DFT-PBE run on B2 YAu finished: bulk elastic modulus = 86 GPa
DFT-PBEsol run on half-Heusler niobium iron antimonide finished: bulk elastic modulus = 184 GPa
PET-OMAD-S (machine-learned potential) run on rhombohedral NiGa (space group R-3m, no. 166) finished: bulk elastic modulus = 153 GPa
EAM (force field) run on hexagonal TiCuAl2 (space group P-6m2, no. 187) finished: bulk elastic modulus = 85 GPa
PET-OMat-S (machine-learned potential) run on trigonal Mo2NbCN2 (space group P3m1, no. 156) finished: bulk elastic modulus = 330 GPa
MACE-MPA-0 (machine-learned potential) run on Ir2Sb (space group Fm-3m) finished: bulk elastic modulus = 181 GPa
DFT (LDA) run on trigonal Ca3Tl2Cd (space group P-3m1, no. 164) finished: bulk elastic modulus = 43 GPa
DFT-PBEsol run on cubic BaSr3Te4 (space group Pm-3m, no. 221) finished: bulk elastic modulus = 35 GPa
DFT-PBEsol run on cubic indium(III) phosphide (space group F-43m, no. 216), +1% biaxial strain in the (110) plane finished: bulk elastic modulus = 63 GPa [observed: unstrained InP (F-43m): bulk modulus 72.5 GPa]
DFT-PBEsol run on naquite (iron monosilicide), at 4 GPa finished: bulk elastic modulus = 259 GPa [observed: FeSi (B20, P213) at ambient pressure: bulk modulus 176 GPa (single crystal, single-crystal X-ray diffraction)]
DFT-PBEsol run on CuAu-ordered Ga2PAs (space group P-4m2), -2% biaxial strain in the (001) plane finished: bulk elastic modulus = 85 GPa
DFT-PBEsol run on chalcopyrite copper gallium selenide finished: bulk elastic modulus = 71 GPa [observed: bulk modulus 71 GPa (chalcopyrite)]
DFT-r2SCAN run on rock-salt LaSb (space group Fm-3m) finished: bulk elastic modulus = 55 GPa [observed: bulk modulus 71.5 GPa (powder, high-pressure X-ray diffraction)]
DFT-PBEsol run on cubic K4I3Br (space group Pm-3m, no. 221) finished: bulk elastic modulus = 13 GPa
DFT-PBEsol run on hexagonal InCu2Sn (space group P-6m2, no. 187) finished: bulk elastic modulus = 92 GPa
PET-MAD-S 1.6 (machine-learned potential) run on rhombohedral GaBP2 (space group R3m, no. 160) finished: bulk elastic modulus = 112 GPa